DFT results

SrH4O2Cl2 [C2/c], Se substituting for Cl, 1 in 8
functional: r²SCAN
remark: doubtful: it includes the strain energy of another functional's geometry
substitution energy: 3.28 eV

Y3Ni2Zn [P4/mmm, no. 123], neutral interstitial H (H_{i}), 24-atom host supercell
functional: DFT-LDA
density of states within about 0.4 eV of the Fermi level: 0.693 states/eV per atom

CaAgBi [P63mc, no. 186]
functional: r²SCAN
remark: doubtful: the gap is so narrow that the bands may be crossed or inverted
calculated smallest direct gap: 0.100 eV

MgHfPt2SbAs [Fdd2, no. 43]
functional: r²SCAN
volume: 20.1 Å³ per atom

Hf7C3 [R-3m], neutral Hf vacancy (site 1 of 4), 30-atom cell, Hf-rich
functional: optB88-vdW
remark: doubtful: it includes the strain energy of another functional's geometry
formation energy: 2.99 eV

Sc3Sn4Si [P-6, no. 174]
functional: r²SCAN
density of states within about 0.4 eV of the Fermi level: 0.564 states/eV per atom

Cs4SrSn3Se9 [R3, no. 146]
functional: r²SCAN
lattice constant a: 14.76 Å
lattice constant c: 9.815 Å
measured: a = 14.528, c = 9.685 Å (293 K, diffraction)

PdNiGe [P4/nmm, no. 129], Au at the Ni position (Au_{Ni}), sublattice concentration 1/8
functional: rev-vdW-DF2
remark: doubtful: it includes the strain energy of another functional's geometry
substitution energy: 1.54 eV

BaZnGa [P-6m2, no. 187], neutral Ga vacancy defect (Vac_{Ga}), 24-atom host supercell
functional: r²SCAN
density of states within about 0.4 eV of the Fermi level: 0.712 states/eV per atom

LaCuHf2N4 [Cmcm, no. 63], P at the N position (P_{N}) (next to 4 Hf), sublattice concentration 1/16
functional: r²SCAN
calculated widest gap near the Fermi level: 0.455 eV
calculated gap between filled and empty levels: 0.455 eV

(11-20)-oriented MgPbSnSe3 surface [P3m1, no. 156], 4.1-Å-thick slab
functional: r²SCAN
surface energy: 0.16 J/m²

γ-MoC [P-6m2, no. 187], Cr at the Mo position (Cr_{Mo}), sublattice concentration 1/18
functional: PET-OMat-S (machine-learned potential)
substitution energy: 0.68 eV

YbMnSb2 [P4/nmm, no. 129], Pb at the Sb position (Pb_{Sb}) (8-fold site), sublattice concentration 1/16
functional: PBEsol+SOC
remark: doubtful; 4f moments left out
net spin moment of the cell: 0.838 μB
largest spin moment on one atom: 3.546 μB
largest orbital moment on one atom, in size: 0.055 μB

Ru2NiCu [P4/mmm, no. 123], neutral Cu vacancy defect (Vac_{Cu}), relative to the pure elements, supercell of 36 atoms
functional: MACE-MPA-0 (machine-learned potential)
formation energy: 1.46 eV

(010)-oriented Hf4O surface [Fdd2, no. 43], 13.9-Å-thick slab
functional: HSE
remark: doubtful: it includes the strain energy of another functional's geometry
surface energy: 2.66 J/m²

MoPd5 [Cmmm], neutral Pd vacancy (site 2 of 3), 36-atom cell, Mo-rich
functional: BLYP
remark: doubtful: it includes the strain energy of another functional's geometry
formation energy: 0.60 eV